AM05 run on PtBiSe (P2_13) finished: DOS near EF (about ±0.4 eV) = 0.428 states/eV per atom
PBE run on villiaumite (sodium fluoride), -3% uniaxial strain along [110], other dimensions held finished: average electron effective mass = 0.56 m0
HSE06 run on zinc-blende AlP (F-43m), at 1 GPa finished: calculated band-gap energy = 2.35 eV; vs experiment: AlP (F-43m) at ambient pressure: band gap = 2.5 eV (300 K)
PBEsol run on antiperovskite La3AlN (Pm-3m) finished: formation energy = -0.81 eV/atom
SevenNet-0 (machine-learned potential) run on HfZr2N3 (P-3m1) finished: formation energy = -1.74 eV/atom
PBEsol run on trigonal lithium metaniobate finished: Debye temperature from elastic constants = 572.8 K; vs experiment: Debye temperature = 571 K (single crystal, from elastic constants, niobium-rich crystal, from measured elastic constants)
PET-OMAD-S (machine-learned potential) run on rock salt hafnium(IV) carbide, +1.5% uniaxial strain along [001] (remark: without LO-TO splitting) finished: top zone-centre optical mode = 406 cm-1
PBE run on B2 RuHf (remark: without LO-TO splitting) finished: top zone-centre optical mode = 161 cm-1
r2SCAN run on ordered AlSb0.5P0.5 (R-3m) finished: calculated band-gap energy = 0.00 eV
SCAN run on lithium fluoride (LiF) (remark: doubtful) finished: hole effective mass (harmonic mean over directions) = 2.347 m0
PW91 run on VGa2 (P6/mmm) finished: DOS near EF (about ±0.2 eV) = 0.705 states/eV per atom, mean magnitude of the group velocity on the Fermi surface = 2.772 10⁵ m/s
LDA run on rock salt calcium monosulfide (Fm-3m), at 4 GPa (remark: without LO-TO splitting) finished: top zone-centre optical mode = 270 cm-1; vs experiment: CaS (Fm-3m) at ambient pressure: highest zone-centre phonon = 229 cm⁻¹ (single crystal, infrared reflection)